Calculated properties

At the rVV10 level, HfZrSe3Te in P3m1 (remark: without LO-TO splitting) shows a highest optical phonon frequency at Γ of 236 cm⁻¹. According to BLYP, MgIn2GeO6 in R-3 has an orientationally averaged effective hole mass (harmonic average) of 1.830 mₑ. At the DFT-PBEsol level, Sc2GaP in Cmcm shows a wavenumber of the lowest-lying optical phonon at the Brillouin zone centre (negative if imaginary) of 78.66 cm⁻¹. At the r²SCAN-L level, VAl in Pmma shows a volume of 14.1 Å³/atom. At the PET-OMat-S+D3(BJ) (machine-learned potential) level, CuPN2 in I-42d (under uniaxial strain of -1.2% in the [001] direction) shows a volume of 9.5 Å³/atom. At the DFT-HSE06 level, Sr2NbO4 in I4/mmm (under uniaxial strain of +2% in the [110] direction) shows a volume of 14.6 Å³/atom. At the PBEsol+DMFT level, Ba2TiSnSe6 in Fm-3m shows a largest screened d-shell local moment in the paramagnetic phase of 0.038 μB, a highest instantaneous on-site magnetic moment of the d electrons of 1.478 μB and a quasiparticle mass renormalization of 1.020. At the SCAN+rVV10 level, Cs2AuI in Fm-3m shows an orientationally averaged effective hole mass (harmonic average) of 1.093 mₑ. At the DFT-HSE06 level, moncheite (PtTe2) (under uniaxial strain of -0.5% in the [11-20] direction) (remark: without LO-TO splitting) shows a highest optical phonon frequency at Γ of 177 cm⁻¹. According to DFT-HSE06, ordered Sn0.125Si0.875 in Cmm2 has a calculated smallest valence-to-conduction band gap at the same k-point of 0.774 eV. At the HISS+SOC level, InB4N5 in Imm2 shows a calculated smallest valence-to-conduction band gap at the same k-point of 4.251 eV. According to DFT-HSE06, MnPtF6 in R-3 (under uniaxial strain of +3% in the [11-20] direction) has a volume of 14.6 Å³/atom. Measurements on unstrained MnPtF6 (R-3) find a volume of 13.30 Å³/atom (diffraction). At the DFT-PBEsol level, Pt2CuZn in Cmmm shows a K0 of 215 GPa. According to r²SCAN+rVV10, MnPSe4 in P-1 has a length of lattice vector a of 3.488 Å, a b-axis lattice constant of 6.314 Å, a c of 6.117 Å, a theoretical density of 5.224 g/cm3, an average nearest-neighbor distance of 2.449 Å and an average nearest-neighbor distance around P (CN = 6) of 2.480 Å. At the DFT-HSE06 level, ordered W0.375Mo0.625 in P-4m2 (using the Ta3Mo5 cell parameters) (remark: doubtful: the average over energy may be far from the value at the Fermi level itself, and can even change the other way) shows a DOS within ~0.2 eV of EF of 0.360 states/eV per atom. According to GFN1-xTB (tight binding), ordered Sn0.5Ge0.25Si0.25 in Fmm2 (biaxially strained by -0.5% in the (100) plane) (remark: doubtful: it relaxed to a cell whose proportions differ from the given one's by over 8%) has a volume of 28.1 Å³/atom. According to HISS, In3VO4 in Imm2 has a calculated smallest valence-to-conduction band gap at the same k-point of 1.763 eV and an orientationally averaged effective hole mass (harmonic average) of 0.323 mₑ. According to DFT-PBEsol, GaAlNAs in P3m1 has a volume of 16.2 Å³/atom. According to r²SCAN+rVV10, Cd2SnGeBr8 in P-1 has a largest normal-mode wavenumber at the simulation cell's Brillouin-zone center of 173.8 cm⁻¹ and a mixing energy relative to CdGeBr4 and CdSnBr4 in the C2/m structure of 3.504 meV per atom. According to DFT-r2SCAN, 3C-SiC in F-43m (+1% biaxial strain in the (111) plane, other dimensions held) (remark: without LO-TO splitting) has a highest optical phonon frequency at Γ of 790 cm⁻¹. Experiment gives unstrained SiC (3C (zinc blende), F-43m) a highest zone-centre phonon of 797.5 cm⁻¹ (292 K, FTIR reflectance). At the DFT (LDA) level, YCu3B2 in P6/mmm shows a DOS within ~0.2 eV of EF of 0.540 states/eV per atom. At the WC level, CsCl-type CoSi (-2.25% equibiaxial strain in (001), other strain components zero) shows a DOS within ~0.2 eV of EF of 0.830 states/eV per atom, a ⟨vF⟩ of 2.779 10⁵ m/s, a spin polarization around the Fermi energy of -47.76 % and a largest on-site spin moment of 0.428 μB. According to PBEsol+DMFT, VFe2Rh in I4/mmm has a largest screened d-shell local moment in the paramagnetic phase of 0.831 μB, a highest instantaneous on-site magnetic moment of the d electrons of 2.017 μB and a quasiparticle mass renormalization of 1.938. At the DFT-PBEsol level, SrPd2Ga3 in P6/mmm shows a formation energy from the elements of -0.65 eV/atom. According to PET-OMat-S (machine-learned potential), Cu2Si in Immm has a wavenumber of the lowest-lying optical phonon at the Brillouin zone centre (negative if imaginary) of 129.7 cm⁻¹. According to DFT-r2SCAN, ordered Hf0.25Zr0.25Ti0.5NiGe in Pm (applied [010]–[001] shear of +2.25%) (remark: without LO-TO splitting) has a highest optical phonon frequency at Γ of 294 cm⁻¹. At the DFT-PBEsol level, Rh4NiAu in P4/mmm shows a formation energy from the elements of 0.10 eV/atom. According to DFT-PBEsol, ordered Sn0.125Ge0.625Si0.25 in Cmm2 (biaxially strained by +4.5% in the (001) plane) has a calculated E_gap of 0.00 eV. At the DFT-PBEsol level, VCu3 in Fm-3m shows a wavenumber of the lowest-lying optical phonon at the Brillouin zone centre (negative if imaginary) of 183.3 cm⁻¹. According to DFT-r2SCAN, B7NP6 in I-4m2 (under uniaxial strain of -2.4% in the [001] direction) has a volume of 10.6 Å³/atom. According to SevenNet-l3i5 (machine-learned potential), KMg2Cd2As3 in R-3m has an arithmetic mean of the Voigt and Reuss shear moduli of 16.95 GPa, a Hill-averaged Young's modulus of 43.44 GPa, a C11 of 72.66 GPa, a C12 of 33.53 GPa, a C13 of 15.86 GPa and a C33 of 41.65 GPa. At the DFT-HSE06 level, SrRhGe2Si in I4mm shows a DOS within ~0.2 eV of EF of 0.297 states/eV per atom.